Calculated properties

Formula  Symmetry  System  Functional  Remark  Result  lab value
rhombohedral AlIn5P6  R3, rhombohedral  -  r²SCAN  -  me* 0.11 mₑ  -
spinel ZnGa2O4  Fd-3m  -0.5% uniaxial strain along [111]  r²SCAN  -  minimum optical phonon frequency ω_min at the Γ point (imaginary modes negative) 132.9 1/cm; relative permittivity εr (electronic contribution, averaged over directions) 3.841; directionally averaged long-wavelength refractive index 1.960; optical birefringence (extraordinary minus ordinary) -0.005  unstrained ZnGa2O4 (Fd-3m): electronic permittivity 3.78 (single crystal, infrared ellipsometry); unstrained ZnGa2O4 (spinel, Fd-3m): refractive index 2.074 (single crystal, at 300 nm, ellipsometry)
orthorhombic As2Ga3InSb2  Amm2, orthorhombic  -  HSE06  doubtful: the gap is so narrow that the bands may be inverted  me* 0.03 mₑ  -
YSn  Cmcm  -  OFR2  -  theoretical band gap Eg 0.00 eV  -